| crystal | space group | system | theory | remark | result | experiment |
|---|---|---|---|---|---|---|
| CdCu2I4 | I-42m, tetragonal | - | MS2 | doubtful: it includes the strain energy of another functional's geometry | ΔEf -0.36 eV atom⁻¹ | - |
| SiGe | Pmma, orthorhombic | 2 GPa | N12-SX | - | theoretical bandgap energy 1.02 eV | Si0.5Ge0.5 (alloy, amorphous): optical gap = 1.43 eV (film, hydrogenated a-Si,Ge:H, about 50 at.% Ge, magnetron sputtered, Tauc plot) |
| Cu3BaO4 | Cmmm, orthorhombic | biaxial ε∥ = +3%, (010) plane | PBEsol+D3(BJ) | - | net spin moment 0.06 Bohr magnetons per atom | - |
| ZnMgSe2 | R3m, rhombohedral | - | optB88-vdW | - | reciprocal of the direction-averaged inverse hole effective mass 0.315 m_e | - |
| Al6PtNiRh4 | I4/mmm, tetragonal | - | HSE06 | - | D(E) averaged from about 0.4 eV below to about 0.4 eV above EF 0.305 states/eV per atom | - |
| CrTi2Mg | P4/mmm, tetragonal | same cell size and shape as MgTi2Mo | HSE06 | without LO-TO splitting | highest Γ-point phonon frequency 330 1/cm | - |
| Ga3AlPAs3 | Pmm2 | +1.5% biaxial strain in the (001) plane | r2SCAN | doubtful | static εr 12.5 | - |
| LaGe2TaO8 | I-4m2, tetragonal | - | PBEsol | - | lowest optical phonon frequency at Γ (imaginary shown as negative) 55.45 1/cm; one-third of the trace of the high-frequency dielectric tensor 4.614; average lattice thermal conductivity at room temperature 3.390 W/(m K); κL (⊥ c, 300 K) 3.290 W/(m K); mean phonon thermal conductivity κph at room temperature, excluding phonon-isotope scattering 3.397 W/(m K); isotropically averaged refractive index n(λ → ∞) 2.148 | - |
| quaternary Heusler CrFeCoGe | F-43m | - | HISS | - | theoretical bandgap energy 0.00 eV | - |
| ZnH2CdO2Cl2 | P3m1 | - | r²SCAN+D4 | - | average electron effective mass 0.34 m_e | - |
| rhombohedral graphite (C) | - | biaxial ε∥ = -3.6%, (0001) plane | r²SCAN+rVV10 | - | cell volume per atom 8.0 A^3/atom | unstrained C (R-3m): volume = 8.74 Å³/atom (diffraction) |
| Al4CdAs4S | R3m, rhombohedral | under biaxial strain of +1% in the (10-10) plane, other dimensions fixed | PBEsol | - | theoretical bandgap energy 1.29 eV | - |